Simulation summary

Calculations on ZnMgSi in F4̄3m with r2SCAN+rVV10 yield a density of electronic states g(E) within roughly 0.2 eV on either side of the Fermi level of 0.138 states/eV per atom.
Calculations on CuPdO₂ in R3̄m with GGA-PBEsol yield a bulk modulus K of 180 GPa.
With HSE, we obtain for Ge₁₁Si₅ in P3m1 (remark: doubtful: it includes the strain energy of another functional's geometry) an enthalpy of formation of 0.02 eV/atom.
With GAM, we obtain for RaBaSe₂ in P4/mmm (superlattice period 1 + 1) a total (electronic + ionic) dielectric constant of 16.0.
With MS-B86bl, we obtain for Rb₂PoCl₆ in Fm3̄m an electron effective mass of 0.91 m0.
Calculations on SnPbSr₂O₆ in P2₁/c with HSE yield a V/N of 13.9 A^3/atom.
Calculations on SrPdIn in C2/m with r2SCAN+SOC yield an enthalpy of formation of -0.67 eV/atom.
With PET-OMAD-S (machine-learned potential), we obtain for Pt₃B₂ in R3̄c a softest optical mode frequency at q = 0 (negative if unstable) of 82.44 cm⁻¹.
With r²SCAN, we obtain for LaCr2Ge2C in P4/mmm (remark: doubtful: the cells may be in different spin or electronic states, so their differences needn't come from the stated change) a Γ-point frequency of the computational cell's topmost phonon branch of 580.1 cm⁻¹.
Calculations on WSbO4 in Pnc2 (on the lattice of WBiO4) with HSE12s yield a calculated VBM–CBM gap of 0.00 eV.
With HSE, we obtain for PdPtRu₂ in P4/mmm (lattice parameters set to Fe₂PtPd values) a density of electronic states g(E) within roughly 0.2 eV on either side of the Fermi level of 1.030 states/eV per atom and a mean Fermi velocity ⟨vF⟩ of 5.024 10⁵ m/s.
With r2SCAN+D4, we obtain for ZnMgTe₂ in P4̄m2 (-2.25% equibiaxial strain in (001), other strain components zero) a softest optical mode frequency at q = 0 (negative if unstable) of 39.33 cm⁻¹, an average electronic part of the relative permittivity of 6.244, a directionally averaged long-wavelength refractive index of 2.499 and a refractive index difference ne − no of -0.031.
Experimentally, GdAsO4 (I41/amd) has a highest zone-centre phonon of 887 cm⁻¹ (polarised Raman). Calculations on GdAsO₄ in I4₁/amd with PET-OMat-S (machine-learned potential) (remark: without LO-TO splitting) yield a highest optical phonon frequency at Γ of 827 cm⁻¹.
With rVV10, we obtain for Ti₅Zn in P6̄m2 (remark: doubtful: it includes the strain energy of another functional's geometry) an enthalpy of formation of 0.00 eV/atom.
Calculations on ScNbMoGa in P4mm (+1% biaxial strain in the (110) plane) with GGA-PBEsol yield a softest optical mode frequency at q = 0 (negative if unstable) of 115.5 cm⁻¹.
Calculations on OsK₂O₂BrCl₃ in Fmm2 with MACE-MPA-0+D3(BJ) (machine-learned potential) yield a Γ-point frequency of the computational cell's topmost phonon branch of 901.6 cm⁻¹.